PBEsol run on ZnGeN₂ in R3̄m, rhombohedral, Vac(Zn)× center, 28-atom cell (remark: doubtful: the moment doesn't fit the electron count, so bands are partly filled on this k-mesh) finished: calculated maximum gap around the Fermi energy = 1.275 eV, calculated energy gap between occupied and unoccupied states = 0.000 eV; vs expt.: undoped ZnGeN2 (Pna21): band gap 3.2 eV (powder, diffuse reflectance at room temperature)
PBE run on GeSc₂SeTe₃ in Imm2, orthorhombic finished: formation energy = -0.89 eV atom⁻¹
PBEsol run on LaZnPt4 in Cmmm finished: DOS near E_F (about ±0.4 eV) = 0.411 states/eV per atom
PBE run on BaSrTi2O6 in R3m, neutral Sr interstitial, 30-atom cell finished: max. displacement of host atoms = 1.113 angstrom
HSE06 run on K4IrO4 in I4/m, neutral Ir interstitial, 36-atom cell (remark: doubtful) finished: calculated maximum gap around the Fermi energy = 1.117 eV
PBEsol run on Bi₄Sb₂Te₃S₆, isolated sheet finished: enthalpy of mixing from the two-dimensional end members Bi₄Sb₂Te₉ and Bi₄Sb₂S₉ of the same structure type = 31.96 meV/atom
PBEsol run on zinc indium aluminum oxide ZnInAlO₄ in R3m, rhombohedral, (112̄0) facet, 6.6 Å film finished: ionisation energy = 6.21 eV
PBE run on Hf2Zr2TiN5 in Immm finished: DOS near E_F (about ±0.4 eV) = 0.346 states/eV per atom
PBEsol run on alpha-cristobalite GeO₂, (001) facet, 7.3 Å film (remark: doubtful: it includes the strain energy of another functional's geometry) finished: surface energy σ = 1.53 J/m²
PBEsol run on rock-salt LaP in Fm3̄m, cubic finished: formation energy = -1.56 eV atom⁻¹; vs expt.: formation enthalpy -72.2 kcal/mol, or -1.57 eV/atom (NaCl type)
RPBE run on hafnium tantalum carbide HfTa₃C₄ in R3̄m, rhombohedral, Hf(Ta)× center (site 1 of 2), 32-atom cell finished: DOS near E_F (about ±0.4 eV) = 0.283 states/eV per atom
r2SCAN run on ordered Mg₀.₅Cd₀.₅Te in P3m1, trigonal, As(Te) center (site 4 of 6), 1 in 18 finished: length of lattice vector a = 4.570 angstrom, cell length c = 22.60 angstrom, mean distance between the dopant and its 4 nearest neighbours = 2.608 angstrom, volumetric strain based on volume per atom = -1.303 %
PBEsol run on scandium vanadium aluminum arsenide ScVAlAs in Pmn2₁, orthorhombic, (100) facet, 5.6 Å film finished: surface energy σ = 1.31 J/m²
PBEsol run on ordered Hf₀.₅Zr₀.₅S₂ in P2/m, monoclinic, isolated sheet, 3 layers finished: EA = 5.44 eV
PBEsol run on ordered Ge₀.₅Si₀.₅O₂ in Cmmm, orthorhombic, In(Si) center, 1 in 4 finished: length of lattice vector a = 6.287 angstrom, unit-cell edge length b = 6.208 angstrom, cell length c = 2.857 angstrom, mean distance between the dopant and its 6 nearest neighbours = 2.070 angstrom, volumetric strain based on volume per atom = 7.777 %
PET-OMat-S+D3(BJ) (machine-learned potential) run on InSbSTe₂ in R3m, rhombohedral (remark: doubtful: the cell is unstable against strain in DFT) finished: elastic stiffness constant C44 = 9.00 GPa
LDA run on ScSbTe₃, Pb(Sc) center in a sheet, 1 in 4 (remark: doubtful) finished: vacuum work function = 5.53 eV
rigid-ion Morse (force field) run on 2H-CuScO₂ in P6₃/mmc, hexagonal, (112̄0) facet, 8.0 Å film finished: surface energy σ = 1.17 J/m²
revPBE+D3(BJ) run on Ge₂N₂O in Cm, monoclinic, Vac(Ge)× center, 30-atom cell finished: M_tot per cell = 4 μ_B, highest spin moment of any atom = 1.001 μ_B
r2SCAN run on rock-salt TaC (remark: doubtful) finished: DOS near E_F (about ±0.4 eV) = 0.305 states/eV per atom
PBEsol run on tantalum tungsten nitride Ta₃WN₄ in Imm2, orthorhombic, (100) facet, 4.4 Å film finished: vacuum work function = 4.25 eV
LDA run on orthorhombic SnSe in Pnma, orthorhombic finished: calculated E_gap = 0.45 eV; vs expt.: band gap 0.86 eV (Pnma, 300 K, indirect)
PBEsol run on vanadium boride VB, (001)-cut slab, about 9 Å thick finished: vacuum work function = 4.06 eV
PBE+D3 run on CdI2-type SnSe₂, isolated sheet, 2 layers finished: calculated E_g (direct) = 0.961 eV; vs expt.: bulk SnSe2 (P-3m1): smallest direct gap 1.62 eV (optical measurement)